- CaC4O4 (space group I41/amd, tetragonal): r2SCAN formation energy -1.3 eV per atom
- Zn5Se4Te (space group R3m): LDA volume 23 Å³ per atom
- Cd2Pb2S3Te (space group Cm, monoclinic), +0.8% [010] uniaxial strain: PBEsol (remark: doubtful: this method may have relaxed the cell to another structure than the given one) lowest optical phonon at the zone centre (negative if imaginary) 42.79 cm⁻¹
- zinc blende MgTe: RPA@r²SCAN formation energy -1.1 eV per atom; vs lab value: MgTe (wurtzite, P63mc): formation enthalpy = -209.3 kJ/mol, or -1.085 eV/atom (298 K)
- Sn3SiGe4 (space group Pmm2, orthorhombic), at 6 GPa: PBEsol volume 24 Å³ per atom
- L10 MnIr: PBEsol volume 13 Å³ per atom; vs lab value: volume = 13.53 Å³/atom (diffraction)
- Zn3Cd2S2Te3 (space group R3m, rhombohedral), +2.4% equibiaxial strain in (0001), other strain components zero: HSE06 lowest optical phonon at the zone centre (negative if imaginary) 27.71 cm⁻¹
- Na2AlGaS3Te (space group P1): r²SCAN+D3(BJ) (remark: doubtful: it includes the strain energy of another functional's geometry) formation energy -1.2 eV per atom
- HgCd2MgSe4 (space group P3m1, trigonal): HISS+SOC calculated band gap 1.4 eV
- AlInYLa (space group F-43m, cubic), constrained to the LaYInZn lattice: HSE06 density of states within about 0.2 eV of the Fermi level 0.348 states/eV per atom, mean Fermi velocity 5.630 10⁵ m/s
- TeO3 (space group R-3c, rhombohedral), at 8 GPa: PBEsol (remark: doubtful: two programs disagree under PBEsol) calculated smallest direct gap 1.635 eV
- Cu4PdSb (space group F-43m, cubic), +3.38% shear deformation between [001] and [110]: HSE06 calculated band gap 0.0 eV
- SnGeSe4 (space group C2, monoclinic), -3% [100] uniaxial strain: r2SCAN calculated band gap 1.8 eV
- body-centered cubic Mo, +1.6% equibiaxial strain in (111), other strain components zero: r2SCAN resistivity times mean free path, ρλ (in the basal plane) 6.514 10⁻¹⁶ Ω m², resistivity times mean free path, ρλ (along c) 6.532 10⁻¹⁶ Ω m², energy relative to the unstrained cell 15.00 meV/atom, mean in-plane stress, positive in tension 9.038 GPa
- scheelite-type BaMoO4 (space group I41/a): PBEsol shear modulus (Hill average) 25.22 GPa, Young's modulus (Hill average) 66.77 GPa, elastic constant C11 96.88 GPa, elastic constant C12 57.09 GPa, elastic constant C13 45.18 GPa
- TiCaN2 (space group P4/nmm, tetragonal): PBEsol volume 13 Å³ per atom; vs lab value: TiCaN2 (Pmmn): volume = 13.41 Å³/atom (293 K, diffraction)
- Sr4SiGeO8 (space group F222, orthorhombic), +1.5% shear deformation between [100] and [001]: r2SCAN (remark: without LO-TO splitting) highest zone-center phonon 884 cm⁻¹
- Al4NiCo (space group P4/mmm, tetragonal): HSE06 calculated band gap 0.0 eV
- ZnMg3O4 (space group Pmm2, orthorhombic), at 8 GPa: PET-OMat-S (machine-learned potential) mean lattice thermal conductivity at 300 K 31.28 W/(m K), mean lattice thermal conductivity at 300 K with a single isotope of each element 32.64 W/(m K)
- SrS2 (space group Immm, orthorhombic): r2SCAN (remark: without LO-TO splitting) highest zone-center phonon 487 cm⁻¹; vs lab value: SrS2 (C2/c): highest zone-centre phonon = 474 cm⁻¹ (nanostructure, Raman)
- epsilon-Co3N, -1.5% (11-20) biaxial strain: HSE06 magnetic moment 1.0 μB per atom
- BaNiZn (space group P-6m2): RPA@r²SCAN formation energy -0.1 eV per atom
- In2PBi (space group P3m1, trigonal), constrained to the In2PSb lattice: r2SCAN mean distance to the nearest neighbour 2.655 Å, mean distance from the Bi site to its 4 nearest neighbours 2.809 Å
- InAl5P6 (space group R3): HSE06 calculated smallest direct gap 2.933 eV